Simulation summary

* Cd<sub>5</sub>SbTe<sub>4</sub> (space group I-4m2): r2SCAN+rVV10 max. atomic moment 0.13 Bohr magnetons, μ_0M_s 0.01 T, magnitude of the spin polarization at the Fermi level 0.0 %, E(lowest non-FM order) − E(FM) 11 meV per magnetic atom
* ScCr<sub>3</sub>Se<sub>4</sub>S<sub>2</sub> (space group C2/m): r2SCAN+rVV10 max. atomic moment 2.85 Bohr magnetons, μ_0M_s 0.00 T, E(lowest non-FM order) − E(FM) -2.4 meV per magnetic atom
* LaHg<sub>2</sub> (space group P6/mmm): r²SCAN max. atomic moment 0.12 Bohr magnetons, μ_0M_s 0.03 T, magnitude of the spin polarization at the Fermi level 22 %, E(lowest non-FM order) − E(FM) 7 meV per magnetic atom
* full-Heusler Rh<sub>2</sub>HfAl: r²SCAN (remark: the magnetic order is undecided) max. atomic moment 0.14 Bohr magnetons, μ_0M_s 0.05 T, magnitude of the spin polarization at the Fermi level 12 %, E(lowest non-FM order) − E(FM) 1 meV per magnetic atom
* Cr<sub>2</sub>Se<sub>3</sub> (space group R-3c): r2SCAN+rVV10 max. atomic moment 2.93 Bohr magnetons, μ_0M_s 0.71 T, E(lowest non-FM order) − E(FM) 37 meV per magnetic atom; vs experiment: Cr2Se3 (R-3): ordered moment = 2.6 μB (for Cr, 6.5 K, quoted from the magnetic structure study of Adachi et al.)
* Mn<sub>2</sub>I<sub>3</sub>Br (space group P3m1): r2SCAN+rVV10 (remark: the magnetic order is undecided) max. atomic moment 4.54 Bohr magnetons, μ_0M_s 0.00 T, E(lowest non-FM order) − E(FM) -2 meV per magnetic atom
* La<sub>2</sub>Yb<sub>2</sub>Sb<sub>3</sub> (space group I4/mmm): r²SCAN (remark: the magnetic order is undecided) max. atomic moment 0.16 Bohr magnetons, μ_0M_s 0.01 T, magnitude of the spin polarization at the Fermi level 73 %, E(lowest non-FM order) − E(FM) 0.0 meV per magnetic atom
* CaPdN (space group P4/nmm): r2SCAN+rVV10 max. atomic moment 0.44 Bohr magnetons, μ_0M_s 0.25 T, magnitude of the spin polarization at the Fermi level 87 %, E(lowest non-FM order) − E(FM) 29 meV per magnetic atom
* TiOF (space group P21/c): r2SCAN+rVV10 (remark: the magnetic order is undecided) max. atomic moment 0.68 Bohr magnetons, μ_0M_s 0.34 T, magnitude of the spin polarization at the Fermi level 100 %, E(lowest non-FM order) − E(FM) 2 meV per magnetic atom
* VCrH<sub>3</sub> (space group Cmme): r²SCAN max. atomic moment 2.37 Bohr magnetons, μ_0M_s 0.00 T, magnitude of the spin polarization at the Fermi level 0.0 %
* Sr<sub>2</sub>IrN<sub>2</sub> (space group I4/mmm): r²SCAN max. atomic moment 0.21 Bohr magnetons, μ_0M_s 0.00 T, magnitude of the spin polarization at the Fermi level 0.0 %, E(lowest non-FM order) − E(FM) -4.9 meV per magnetic atom
* tetragonal BiCoO<sub>3</sub>: r²SCAN max. atomic moment 2.62 Bohr magnetons, μ_0M_s 0.00 T, E(lowest non-FM order) − E(FM) -188 meV per magnetic atom; vs experiment: ordered moment = 3.24 μB (tetragonal, for Co)
* ZrB<sub>6</sub> (space group Pm-3m): r²SCAN max. atomic moment 0.89 Bohr magnetons, μ_0M_s 0.00 T, E(lowest non-FM order) − E(FM) -104 meV per magnetic atom
* TiH<sub>3</sub> (space group Fm-3m): r²SCAN max. atomic moment 0.38 Bohr magnetons, μ_0M_s 0.30 T, magnitude of the spin polarization at the Fermi level 8 %, E(lowest non-FM order) − E(FM) 6 meV per magnetic atom
* MnPtO<sub>3</sub> (space group R3c): r2SCAN+rVV10 max. atomic moment 3.88 Bohr magnetons, μ_0M_s 0.00 T, E(lowest non-FM order) − E(FM) -58 meV per magnetic atom
* CuF3 (space group R-3c): r²SCAN max. atomic moment 1.13 Bohr magnetons, μ_0M_s 0.00 T, E(lowest non-FM order) − E(FM) -156 meV per magnetic atom